Task: estimate the r²SCAN result for hcp Cu.
Answer: volume 11.5 Å3/atom
In experiments on Cu (Fm-3m), the volume is 11.50 Å³/atom (diffraction).

Task: estimate the PBE+D3(BJ) result for Zr2Pt3S2Se8 in P-3m1, no. 164 (uniaxially strained by +2.4% along [11-20]).
Answer: volume 21.7 Å3/atom

Task: estimate the rigid-ion Morse (force field) result for ordered Ge0.75Si0.25O2 in C2/m, no. 12.
Answer: volume 9.1 Å3/atom

Q: What does GGA-PBEsol give for cubic CaTiO3?
A: The volume is 11.4 Å3/atom.
Experiment gives CaTiO3 (Pnma) a volume of 11.18 Å³/atom (diffraction).

Q: What does GGA-PBEsol give for InGaAlSb3 in P3m1, no. 156 ((0001) biaxial strain, ε = +1.5%)?
A: The volume is 32.3 Å3/atom.

Task: estimate the PBEsol+D3(BJ) result for BAl2NP2 in P3m1.
Answer: volume 13.7 Å3/atom

Task: estimate the SevenNet-l3i5 (machine-learned potential) result for hexagonal MoP.
Answer: volume 14.6 Å3/atom
Experimentally, it has a volume of 14.35 Å³/atom (diffraction).

Task: estimate the PET-OMat-S (machine-learned potential) result for PdNiZn2 in P4/mmm, no. 123 (uniaxially strained by -0.8% along [110]).
Answer: volume 13.2 Å3/atom